Relaxed structures from a DFT study of P on O's site in ZrSiO4 (I41/amd)

They can include metastable forms and reference structures, such as a clean host or a free molecule. Learned potentials proposed many of the starting structures, and made any amorphous part.

A periodic cell (O63PSi16Zr16, charge +5), relaxed in r2SCAN with forces of up to 0.18 eV/Å left:
96
Lattice="6.6226 -6.6226 5.988 6.6226 6.6226 5.988 -6.6226 -6.6226 5.988" pbc="T T T"
O 1.127 -1.597 2.576
Zr 3.374 1.634 3.738
Si 0.066 -1.616 3.78
O 3.244 -2.9 4.142
O 3.275 -0.457 4.169
O -0.082 -2.899 4.711
O 0.081 -0.453 4.89
Zr -0.011 -4.977 5.219
Si 3.284 -1.688 5.228
O -4.567 -5.037 5.708
O -2.098 -4.968 5.66
O 2.105 -5.034 5.69
O 4.616 -4.884 5.682
O 4.563 1.621 5.663
O 2.128 1.68 5.701
O 2.071 -1.713 6.316
O 4.516 -1.707 6.282
Zr 6.73 4.812 6.597
Si 3.348 -4.868 6.663
Zr 6.626 -1.57 6.687
Si 3.364 1.612 6.745
Si -3.313 -4.985 6.752
Zr -0.01 -1.685 6.781
O 0.019 -3.742 7.126
O 6.675 0.476 7.113
O -0.003 -6.164 7.159
O 6.685 -3.733 7.214
O 6.573 2.889 7.203
O 3.716 -6.266 7.682
O -3.249 -6.213 7.81
O -3.333 -3.758 7.817
O 3.296 0.41 7.815
O 3.395 2.82 7.84
P 5.32 -6.429 7.891
O 3.296 -3.824 7.871
Zr -3.314 -8.285 8.248
Si 0.002 -4.935 8.219
Zr 3.296 -1.645 8.197
Si 6.638 1.631 8.244
Zr 3.144 -8.475 8.254
O 7.851 -1.607 8.611
O 5.388 -1.48 8.554
O -1.242 -8.261 8.67
O 1.171 -8.251 8.67
Si 6.78 -4.187 8.722
O -1.207 -1.633 8.667
O 1.229 -1.619 8.668
O 5.324 -7.827 8.756
O 5.432 -5.256 8.996
O 7.894 -5.124 9.328
O 1.24 -5.009 9.277
O -1.189 -4.927 9.309
O 5.423 1.565 9.318
O 7.848 1.616 9.32
Si 6.591 -1.588 9.61
Si 0.012 -1.597 9.73
Zr 9.947 1.63 9.688
Si -0.048 -8.245 9.751
Zr 3.197 -4.91 9.832
Zr 3.343 1.597 9.764
O 3.326 -9.494 10.143
O 3.242 -7.042 10.105
O 6.481 -3.215 10.068
O 3.379 -2.874 10.14
O 9.926 -2.893 10.161
O 3.332 -0.447 10.154
O 9.973 -0.44 10.193
O 0.005 -9.457 10.813
O -0.021 -7.022 10.794
O 0.06 -2.87 10.768
O 6.629 -0.617 10.871
O 0.013 -0.409 10.866
Zr 0.048 -11.488 11.148
Si 3.311 -8.249 11.215
Zr -0.012 -4.976 11.218
Si 3.372 -1.659 11.218
Si 9.949 -1.683 11.243
Zr 6.736 -5.104 11.389
O 4.568 -4.989 11.593
O 2.109 -4.909 11.666
O 2.095 -8.264 12.282
O 4.546 -8.244 12.275
O 2.14 -1.666 12.282
O 4.586 -1.716 12.285
O 8.703 -1.719 12.322
O 11.172 -1.729 12.354
Si 3.367 -4.964 12.719
Zr 6.589 -1.568 12.814
O 6.65 -3.718 13.078
O 6.664 -6.165 13.204
O 3.355 -6.182 13.791
O 3.348 -3.746 13.785
Zr 3.332 -8.282 14.212
Si 6.648 -4.897 14.224
O 5.436 -4.902 15.291
O 7.868 -4.864 15.293

A periodic cell (O63PSi16Zr16, atomic moments summing to 0.5 μB), relaxed in r2SCAN with forces of up to 0.26 eV/Å left:
96
Lattice="6.6226 -6.6226 5.988 6.6226 6.6226 5.988 -6.6226 -6.6226 5.988" pbc="T T T"
O -1.244 -1.847 2.688
O 1.24 -1.831 2.682
Si -0.001 -1.687 3.715
Zr 3.316 1.667 3.757
O 3.341 -2.877 4.167
O 3.289 -0.434 4.153
O -0.001 -0.405 4.725
O 0.004 -2.867 4.847
Si 3.314 -1.652 5.231
Zr -0.001 -4.95 5.269
O -4.54 -4.935 5.644
O 4.534 -4.922 5.638
O -2.101 -4.976 5.684
O 2.097 -4.977 5.683
O 2.104 1.629 5.696
O 4.543 1.64 5.664
O 2.092 -1.65 6.295
O 4.533 -1.633 6.303
Zr 6.629 4.65 6.632
Si -3.338 -4.962 6.736
Si 3.335 -4.96 6.735
Zr 0 -1.659 6.704
Zr 6.624 -1.623 6.708
Si 3.33 1.639 6.748
O 6.623 2.726 7.148
O 0 -6.179 7.158
O 0 -3.746 7.17
O 6.634 -3.586 7.189
O 6.622 0.377 7.183
P 6.582 -6.286 7.259
O -3.403 -6.182 7.813
O 3.406 -6.181 7.809
O -3.32 -3.744 7.807
O 3.318 -3.744 7.807
O 3.347 0.425 7.82
O 3.32 2.86 7.815
Zr -3.329 -8.292 8.227
Zr 3.332 -8.294 8.231
Si 0.001 -4.968 8.233
Zr 3.314 -1.658 8.231
Si 6.622 1.566 8.273
Si 6.622 -4.603 8.425
O -1.224 -8.267 8.643
O 1.225 -8.266 8.642
O -1.222 -1.681 8.613
O 1.224 -1.68 8.611
O 5.397 -1.632 8.692
O 7.852 -1.628 8.693
O -1.228 -4.999 9.289
O 1.23 -5 9.288
O 5.402 1.629 9.328
O 7.841 1.63 9.328
O 7.866 -4.665 9.445
O 5.382 -4.646 9.45
Si 0.001 -8.278 9.7
Zr 3.31 -4.954 9.747
Si 0.002 -1.683 9.675
Zr 3.31 1.655 9.74
Zr 9.933 1.655 9.737
Si 6.625 -1.612 9.753
O 3.337 -7.056 10.14
O 3.275 -9.502 10.159
O 3.282 -2.871 10.153
O 9.962 -2.872 10.152
O 3.287 -0.432 10.163
O 9.965 -0.431 10.165
O 0.003 -2.96 10.706
O 0.003 -0.484 10.734
O 0 -9.477 10.778
O 0 -7.056 10.77
O 6.623 -0.392 10.818
O 6.629 -2.803 10.867
Zr -0.001 -11.559 11.13
Si 3.309 -8.274 11.218
Zr 0 -5.033 11.19
Si 3.305 -1.656 11.224
Si 9.945 -1.658 11.224
Zr 6.621 -4.928 11.282
O 2.079 -4.982 11.652
O 4.519 -4.993 11.686
O 2.092 -8.251 12.291
O 4.531 -8.275 12.282
O 2.082 -1.717 12.287
O 11.167 -1.727 12.288
O 4.519 -1.636 12.3
O 8.732 -1.635 12.302
Si 3.292 -4.982 12.737
Zr 6.624 -1.632 12.72
O 6.623 -6.195 13.126
O 6.624 -3.746 13.154
O 3.276 -6.196 13.809
O 3.299 -3.76 13.802
Zr 3.311 -8.279 14.219
Si 6.623 -4.984 14.202
O 5.39 -4.986 15.25
O 7.855 -4.988 15.249

A periodic cell (O63PSi16Zr16, charge -1), relaxed in r2SCAN with forces of up to 0.29 eV/Å left:
96
Lattice="6.6226 -6.6226 5.988 6.6226 6.6226 5.988 -6.6226 -6.6226 5.988" pbc="T T T"
O 1.252 -1.873 2.726
O -1.25 -1.837 2.707
Si -0.003 -1.677 3.724
Zr 3.297 1.677 3.762
O 3.345 -2.86 4.178
O 3.274 -0.417 4.162
O 0.001 -0.396 4.739
O -0.013 -2.852 4.869
Si 3.309 -1.636 5.237
Zr 0 -4.936 5.274
O -4.492 -4.854 5.612
O 4.503 -4.89 5.624
O -2.082 -4.97 5.695
O 2.084 -4.963 5.699
O 2.099 1.638 5.712
O 4.534 1.651 5.673
O 2.089 -1.643 6.302
O 4.524 -1.608 6.313
Zr 6.606 4.731 6.641
Si -3.33 -4.948 6.739
Si 3.332 -4.95 6.741
Zr -0.004 -1.643 6.711
Zr 6.618 -1.612 6.723
Si 3.325 1.65 6.761
O -0.001 -6.168 7.176
O -0.006 -3.732 7.184
O 6.592 -3.558 7.226
O 6.622 0.399 7.196
O 6.619 2.758 7.15
P 6.726 -6.272 7.277
O -3.358 -6.169 7.815
O 3.362 -6.169 7.818
O -3.324 -3.732 7.817
O 3.323 -3.732 7.813
O 3.342 0.433 7.83
O 3.306 2.869 7.826
Zr -3.348 -8.284 8.231
Zr 3.338 -8.279 8.233
Si -0.004 -4.955 8.247
Zr 3.313 -1.645 8.242
Si 6.622 1.602 8.276
Si 6.621 -4.641 8.42
O -1.23 -1.671 8.616
O 1.22 -1.674 8.618
O -1.23 -8.26 8.659
O 1.222 -8.259 8.66
O 5.387 -1.599 8.71
O 7.844 -1.613 8.707
O -1.232 -4.981 9.304
O 1.225 -4.975 9.303
O 5.401 1.652 9.334
O 7.842 1.652 9.335
O 5.385 -4.652 9.471
O 7.852 -4.606 9.485
Si -0.004 -8.272 9.719
Si -0.006 -1.677 9.678
Zr 3.306 1.674 9.75
Zr 3.318 -4.946 9.751
Si 6.616 -1.596 9.767
Zr 9.937 1.672 9.75
O 3.301 -2.862 10.148
O 3.288 -9.476 10.156
O 3.332 -7.039 10.155
O 9.947 -2.861 10.153
O 3.272 -0.425 10.184
O 9.952 -0.425 10.177
O -0.01 -2.947 10.704
O -0.008 -0.474 10.727
O -0.005 -9.466 10.801
O -0.002 -7.04 10.781
O 6.624 -0.374 10.828
O 6.606 -2.779 10.888
Zr 0 -11.576 11.189
Si 3.306 -8.26 11.225
Zr -0.004 -5.006 11.213
Si 3.308 -1.66 11.234
Si 9.922 -1.655 11.232
Zr 6.619 -4.907 11.289
O 2.082 -4.968 11.661
O 4.516 -4.984 11.7
O 4.525 -8.262 12.292
O 2.089 -8.245 12.3
O 2.105 -1.784 12.298
O 11.128 -1.749 12.299
O 4.526 -1.621 12.306
O 8.706 -1.627 12.306
Si 3.291 -4.973 12.75
Zr 6.615 -1.62 12.743
O 6.621 -6.186 13.138
O 6.62 -3.737 13.173
O 3.268 -6.192 13.815
O 3.316 -3.757 13.819
Zr 3.3 -8.268 14.229
Si 6.62 -4.978 14.222
O 5.383 -4.991 15.26
O 7.854 -4.985 15.263

A periodic cell (O167PSi42Zr42, charge -1), relaxed in r2SCAN with forces of up to 0.10 eV/Å left:
252
Lattice="-13.2452 0 5.988 -6.6226 -13.2452 0 3.3113 3.3113 14.9701" pbc="T T T"
O -4.529 -8.264 0.322
Si -3.314 -4.979 0.744
O -6.695 -10.174 1.228
O -9.882 -12.809 1.823
O -3.311 -6.197 1.818
O -3.323 -3.766 1.822
Si -6.624 -4.933 2.25
Zr -3.288 -1.666 2.237
Si -6.622 -11.287 2.399
O -7.856 -8.196 2.703
O -5.402 -8.226 2.704
O -1.24 -1.822 2.68
O -5.393 -1.649 2.668
O -12.019 -11.598 3.311
O -7.846 -4.951 3.315
O -5.406 -4.947 3.32
O -7.864 -11.343 3.45
O -5.404 -11.216 3.494
Zr -9.935 -4.979 3.731
Zr -3.318 -4.967 3.742
Si -6.614 -1.653 3.736
Zr -9.93 -11.584 3.76
Si -6.631 -8.221 3.766
O -9.897 -2.894 4.127
O -9.96 -9.494 4.176
O -9.954 -7.059 4.176
O -3.311 -7.052 4.176
O -3.334 -2.885 4.175
O -3.291 -0.439 4.162
O 0.012 -0.428 4.747
O -13.248 -9.532 4.804
O -13.249 -7.105 4.809
O -6.617 -7.002 4.834
O -6.622 -2.87 4.81
O -6.614 -0.439 4.813
O -6.665 -9.407 4.885
Zr -13.252 -11.612 5.24
Si -9.948 -8.278 5.248
Zr -13.249 -5.053 5.22
Zr -6.626 -4.946 5.248
Si -9.927 -1.696 5.225
Si -3.317 -1.657 5.237
Zr -6.629 -11.548 5.281
O -17.708 -11.449 5.573
O -15.316 -11.609 5.68
O -11.166 -11.599 5.67
O -8.73 -11.608 5.704
O -11.157 -4.986 5.66
O -8.719 -4.973 5.661
O -4.536 -4.963 5.669
O -2.096 -4.969 5.668
O -15.339 -8.3 6.309
O -11.168 -8.297 6.319
O -8.733 -8.264 6.326
O -4.527 -8.277 6.317
O -11.132 -1.842 6.287
O -8.705 -1.657 6.295
O -4.537 -1.653 6.311
O -2.102 -1.65 6.315
Zr -13.282 -1.908 6.642
Si -16.568 -11.583 6.727
Zr -13.254 -8.336 6.738
Zr -6.632 -8.256 6.748
Si -9.937 -4.984 6.734
Si -3.315 -4.969 6.738
Zr -6.633 -1.657 6.739
Si -9.957 -11.6 6.753
O -13.257 -3.909 7.136
P -19.549 -12.907 7.246
O -13.247 -10.399 7.167
O -6.635 -10.37 7.176
O -13.247 -6.29 7.178
O -6.626 -6.177 7.172
O -6.628 -3.743 7.167
O -6.621 0.416 7.172
O -0.011 0.425 7.158
O -16.57 -10.372 7.816
O -9.954 -10.378 7.822
O -9.948 -6.205 7.806
O -3.316 -6.187 7.809
O -9.901 -3.782 7.824
O -3.314 -3.75 7.811
O -9.929 0.433 7.798
O -3.343 0.428 7.825
Si -13.257 -11.612 8.242
Zr -16.566 -8.283 8.242
Zr -9.944 -8.285 8.239
Zr -3.311 -8.285 8.23
Si -6.624 -4.961 8.241
Zr -9.969 -1.681 8.216
Zr -3.321 -1.66 8.234
Si -0.01 1.642 8.233
Si -13.248 -5.078 8.251
O -14.472 -8.308 8.663
O -12.03 -8.316 8.672
O -7.849 -8.28 8.661
O -5.406 -8.281 8.661
O -11.986 -1.927 8.713
O -7.858 -1.664 8.654
O -5.413 -1.668 8.661
O -1.228 -1.663 8.65
O -14.474 -11.595 9.312
O -12.037 -11.602 9.314
O -14.468 -5.019 9.315
O -12.029 -5.021 9.316
O -7.839 -4.977 9.315
O -5.402 -4.962 9.307
O -1.23 1.637 9.303
O 1.216 1.641 9.29
Zr -16.577 -11.581 9.743
Si -13.254 -8.299 9.737
Si -6.627 -8.285 9.731
Zr -9.931 -4.972 9.731
Zr -3.312 -4.972 9.73
Si -13.242 -1.701 9.707
Si -6.639 -1.665 9.725
Si -0.006 -1.668 9.718
Zr -3.322 1.65 9.735
O -3.311 -7.068 10.139
O -9.985 -0.441 10.139
O -16.517 -9.49 10.17
O -9.93 -9.506 10.164
O -9.933 -7.067 10.156
O -9.886 -2.895 10.171
O -3.315 -2.878 10.154
O -3.317 -0.44 10.153
O -13.252 -9.512 10.815
O -6.636 -9.512 10.792
O -13.252 -7.077 10.807
O -6.629 -7.064 10.801
O -13.282 -2.882 10.845
O -6.632 -2.881 10.802
O -6.633 -0.444 10.797
O -0.002 -0.45 10.79
Si -16.55 -8.271 11.236
Si -9.931 -8.283 11.232
Si -3.314 -8.295 11.206
Zr -13.251 -4.973 11.236
Zr -6.624 -4.974 11.229
Si -9.941 -1.658 11.217
Si -3.317 -1.658 11.224
Zr -6.63 1.645 11.226
Zr -0.005 1.644 11.214
O -4.531 -4.959 11.644
O -2.092 -4.959 11.642
O 2.083 1.601 11.604
O -2.099 1.652 11.647
O -17.774 -11.624 11.692
O -15.337 -11.607 11.651
O -11.156 -4.97 11.653
O -8.714 -4.988 11.653
O -4.537 1.652 11.651
O -4.552 -8.293 12.248
O -15.334 -8.269 12.313
O -11.153 -8.281 12.3
O -8.714 -8.28 12.307
O -11.158 -1.67 12.294
O -2.096 -1.65 12.293
O -8.721 -1.634 12.293
O -4.538 -1.646 12.293
Zr -13.243 -8.286 12.727
Zr -6.617 -8.283 12.726
Si -9.935 -4.977 12.72
Si -3.311 -4.945 12.716
Zr -13.254 -1.66 12.704
Zr -6.629 -1.661 12.716
Zr -0.006 -1.668 12.712
Si -9.922 1.638 12.735
Si -3.316 1.659 12.72
O -13.244 -10.378 13.148
O -6.621 -10.386 13.139
O -13.243 -6.192 13.148
O -6.626 -6.181 13.143
O -6.63 -3.747 13.142
O -6.62 0.428 13.144
O -0.027 0.42 13.125
O -13.248 -3.752 13.159
O -16.542 -10.38 13.794
O -9.94 -10.367 13.79
O -9.939 -6.194 13.796
O -3.31 -6.14 13.8
O -9.929 -3.756 13.787
O -3.313 -3.705 13.768
O -9.914 0.421 13.809
O -3.314 0.442 13.791
Zr -9.925 -8.282 14.223
Zr -3.303 -8.257 14.178
Si -13.246 -4.974 14.223
Si -6.626 -4.964 14.219
Zr -9.938 -1.671 14.214
Zr -3.313 -1.633 14.216
Si -6.618 1.647 14.217
Si -0.024 1.634 14.204
O -14.461 -8.286 14.646
O -12.022 -8.286 14.643
O -5.422 -8.233 14.6
O -12.03 -1.668 14.637
O -7.844 -1.675 14.635
O -5.405 -1.658 14.639
O -1.223 -1.653 14.641
O -7.844 -8.296 14.664
O -14.467 -4.98 15.291
O -12.025 -4.975 15.291
O -7.847 -4.974 15.288
O -5.412 -4.93 15.293
O -7.837 1.645 15.284
O -5.399 1.647 15.288
O 1.188 1.563 15.271
O -1.236 1.664 15.282
Si -13.241 -8.289 15.717
Si -6.599 -8.278 15.716
Zr -9.931 -4.979 15.711
Zr -3.314 -4.896 15.702
Si -6.626 -1.666 15.709
Zr -9.932 1.633 15.706
Zr -3.31 1.667 15.719
O -16.557 -9.515 16.123
O -9.937 -9.498 16.14
O -9.937 -7.064 16.143
O -9.934 -2.899 16.126
O -3.309 -2.829 16.138
O -9.937 -0.467 16.135
O -3.315 -0.408 16.145
O -13.238 -9.512 16.783
O -13.238 -7.065 16.782
O -6.613 -7.055 16.789
O -13.257 -2.887 16.779
O -6.625 -2.88 16.788
O -6.63 -0.445 16.774
Si -9.93 -8.283 17.216
Zr -13.244 -4.974 17.213
Zr -6.617 -4.971 17.219
Si -9.938 -1.687 17.205
Zr -6.621 1.648 17.208
O -11.15 -4.981 17.629
O -8.713 -4.986 17.633
O -8.714 1.603 17.601
O -4.525 1.667 17.637
O -15.329 -8.291 18.246
O -11.149 -8.291 18.288
O -11.162 -1.714 18.27
O -8.716 -1.707 18.275
Zr -13.242 -8.277 18.708
Si -9.933 -5.005 18.7
Si -9.942 1.607 18.665
O -13.217 -6.169 19.109
O -13.252 -3.746 19.135
O -6.653 2.858 19.146
O -9.951 0.338 19.691
O -9.958 2.822 19.701
Si -13.246 -4.97 20.206
O -12.03 -1.683 20.624

A periodic cell (O167PSi42Zr42, charge +1), relaxed in r2SCAN:
252
Lattice="-13.2452 0 5.988 -6.6226 -13.2452 0 3.3113 3.3113 14.9701" pbc="T T T"
O -4.527 -8.25 0.316
Si -3.317 -4.983 0.744
P -7.324 -12.802 1.161
O -6.534 -10.177 1.195
O -3.304 -6.198 1.818
O -3.345 -3.776 1.829
O -10.054 -12.84 1.921
Si -6.627 -4.915 2.259
Zr -3.319 -1.713 2.27
Si -6.694 -11.228 2.396
O -7.839 -8.237 2.702
O -5.393 -8.189 2.689
O -1.275 -1.876 2.714
O -5.405 -1.661 2.679
O -12.021 -11.561 3.348
O -5.427 -11.509 3.347
O -7.851 -4.929 3.321
O -5.411 -4.945 3.33
O -7.875 -11.175 3.509
Zr -9.936 -4.961 3.739
Si -6.626 -1.645 3.746
Zr -9.949 -11.576 3.828
Si -6.608 -8.216 3.764
Zr -3.323 -4.976 3.753
O -9.996 -9.478 4.179
O -3.299 -7.055 4.175
O -9.94 -7.044 4.172
O -9.929 -2.868 4.155
O -3.366 -2.89 4.19
O -3.272 -0.44 4.199
O -13.242 -9.518 4.813
O -13.248 -7.092 4.804
O -6.639 -7.004 4.836
O -6.635 -2.857 4.824
O -6.619 -0.424 4.816
O -0.07 -0.406 4.767
O -6.54 -9.422 4.861
Si -9.949 -8.262 5.247
Zr -13.251 -5.044 5.213
Si -9.925 -1.651 5.227
Zr -13.242 -11.597 5.252
Zr -6.63 -11.551 5.293
Zr -6.63 -4.939 5.255
Si -3.316 -1.666 5.257
O -17.738 -11.584 5.645
O -15.32 -11.589 5.665
O -11.159 -11.593 5.694
O -8.726 -11.606 5.726
O -11.167 -4.973 5.659
O -4.536 -4.975 5.676
O -2.092 -4.954 5.67
O -8.726 -4.947 5.668
O -15.335 -8.297 6.307
O -11.162 -8.264 6.327
O -8.722 -8.279 6.308
O -4.518 -8.251 6.329
O -11.154 -1.673 6.289
O -2.095 -1.688 6.326
O -8.72 -1.64 6.315
O -4.536 -1.645 6.329
Zr -13.231 -1.886 6.641
Si -16.534 -11.583 6.741
Zr -13.252 -8.317 6.741
Zr -6.621 -8.251 6.733
Si -9.948 -4.96 6.735
Si -3.312 -4.966 6.742
Zr -6.625 -1.651 6.746
Si -9.949 -11.596 6.78
O -13.25 -3.864 7.143
O -13.245 -10.387 7.172
O -6.629 -10.364 7.175
O -13.26 -6.258 7.167
O -6.634 -6.172 7.174
O -6.627 -3.735 7.17
O -6.629 0.428 7.174
O -0.002 0.436 7.163
O -16.561 -10.364 7.808
O -9.953 -10.369 7.836
O -9.938 -6.178 7.81
O -3.299 -6.184 7.816
O -9.964 -3.738 7.807
O -3.322 -3.75 7.819
O -9.954 0.443 7.806
O -3.335 0.431 7.842
Si -13.252 -11.602 8.249
Zr -16.558 -8.272 8.237
Zr -9.947 -8.273 8.231
Zr -3.309 -8.275 8.229
Si -13.258 -5.054 8.248
Si -6.629 -4.954 8.242
Zr -3.319 -1.659 8.247
Zr -9.952 -1.648 8.229
Si -0.006 1.652 8.239
O -7.855 -8.276 8.646
O -5.407 -8.271 8.647
O -12.087 -1.583 8.594
O -14.472 -8.299 8.667
O -12.03 -8.295 8.668
O -7.862 -1.654 8.666
O -5.416 -1.657 8.668
O -1.225 -1.658 8.656
O -14.478 -11.592 9.311
O -12.036 -11.597 9.323
O -14.473 -4.997 9.317
O -12.033 -4.999 9.307
O -5.409 -4.963 9.313
O -7.849 -4.949 9.312
O -1.225 1.648 9.31
O 1.216 1.65 9.304
Zr -16.562 -11.58 9.74
Zr -9.942 -11.586 9.747
Si -13.251 -8.287 9.737
Si -6.632 -8.277 9.7
Zr -9.939 -4.962 9.728
Zr -3.307 -4.96 9.724
Si -13.278 -1.662 9.714
Si -6.638 -1.654 9.735
Si -0.002 -1.666 9.721
O -9.97 -2.865 10.146
O -9.958 -0.428 10.146
O -16.567 -9.495 10.162
O -9.941 -9.491 10.162
O -9.939 -7.052 10.152
O -3.34 -7.055 10.156
O -3.317 -2.869 10.158
O -3.314 -0.428 10.166
O -13.246 -9.502 10.813
O -6.634 -9.497 10.779
O -13.246 -7.064 10.807
O -6.641 -7.064 10.786
O -13.18 -2.862 10.814
O -6.632 -2.874 10.809
O -6.636 -0.437 10.81
O 0.003 -0.446 10.794
Si -16.554 -8.275 11.234
Si -9.955 -8.268 11.222
Si -3.335 -8.278 11.217
Zr -13.244 -4.963 11.233
Zr -6.615 -4.954 11.223
Si -9.949 -1.646 11.222
Si -3.318 -1.649 11.231
Zr 0.004 1.629 11.213
Zr -6.625 1.652 11.236
O -11.146 -4.972 11.65
O -4.529 -4.939 11.641
O -2.088 -4.947 11.643
O 2.09 1.628 11.63
O -17.776 -11.592 11.66
O -15.34 -11.587 11.651
O -8.702 -4.977 11.654
O -4.529 1.669 11.66
O -2.086 1.684 11.655
O -15.332 -8.284 12.304
O -11.151 -8.267 12.314
O -8.723 -8.271 12.292
O -4.536 -8.26 12.338
O -8.723 -1.659 12.288
O -11.16 -1.629 12.301
O -4.538 -1.642 12.302
O -2.096 -1.646 12.299
Zr -6.669 -8.3 12.617
Zr -13.248 -8.278 12.721
Si -9.926 -4.969 12.719
Si -3.31 -4.917 12.709
Zr -13.251 -1.655 12.717
Zr -6.63 -1.662 12.726
Zr -0.006 -1.666 12.715
Si -9.932 1.657 12.728
Si -3.306 1.68 12.725
O -6.574 -10.363 13.15
O -13.241 -6.187 13.146
O -6.62 -3.779 13.143
O -13.243 -3.747 13.149
O -6.622 0.434 13.149
O -0.039 0.433 13.116
O -13.237 -10.369 13.15
O -6.545 -6.242 13.173
O -16.556 -10.368 13.798
O -9.918 -10.342 13.796
O -9.912 -6.193 13.792
O -3.317 -6.132 13.783
O -9.931 -3.751 13.79
O -3.31 -3.699 13.782
O -9.925 0.437 13.799
O -3.307 0.462 13.796
Zr -3.163 -8.188 14.113
Zr -9.926 -8.267 14.229
Si -13.24 -4.967 14.22
Si -6.603 -4.994 14.223
Zr -9.94 -1.657 14.213
Zr -3.315 -1.613 14.218
Si -0.013 1.637 14.205
Si -6.615 1.655 14.218
O -14.455 -8.278 14.649
O -12.001 -8.275 14.647
O -7.664 -8.286 14.59
O -12.028 -1.663 14.639
O -7.844 -1.67 14.637
O -5.406 -1.653 14.642
O -1.223 -1.659 14.64
O -5.123 -8.621 15.108
O -14.458 -4.971 15.294
O -12.016 -4.973 15.287
O -7.829 -4.991 15.288
O -5.391 -4.962 15.305
O 1.202 1.528 15.268
O -7.836 1.66 15.286
O -5.393 1.661 15.289
O -1.225 1.673 15.283
Si -13.23 -8.278 15.712
Zr -9.923 -4.961 15.71
Zr -3.3 -4.854 15.711
Si -6.627 -1.66 15.713
Zr -9.931 1.646 15.706
Zr -3.304 1.674 15.723
Si -6.636 -8.335 15.82
O -16.594 -9.501 16.146
O -9.874 -9.477 16.138
O -9.88 -7.062 16.129
O -9.935 -2.884 16.13
O -3.319 -2.812 16.147
O -9.936 -0.447 16.135
O -3.31 -0.396 16.146
O -13.222 -9.498 16.782
O -13.224 -7.06 16.785
O -6.598 -7.067 16.803
O -13.248 -2.882 16.785
O -6.619 -2.878 16.788
O -6.63 -0.437 16.781
Si -9.902 -8.266 17.221
Zr -13.239 -4.968 17.208
Zr -6.615 -4.957 17.226
Si -9.937 -1.668 17.205
Zr -6.619 1.652 17.201
O -11.147 -4.996 17.63
O -8.711 -4.97 17.629
O -8.709 1.635 17.607
O -4.529 1.682 17.639
O -15.312 -8.278 18.23
O -11.138 -8.277 18.27
O -11.158 -1.684 18.276
O -8.717 -1.686 18.276
Zr -13.2 -8.281 18.684
Si -9.929 -4.998 18.701
Si -9.926 1.639 18.677
O -13.253 -6.195 19.134
O -13.233 -3.755 19.127
O -6.621 2.883 19.129
O -9.924 0.378 19.721
O -9.906 2.856 19.735
Si -13.241 -4.97 20.205
O -12.03 -1.665 20.627
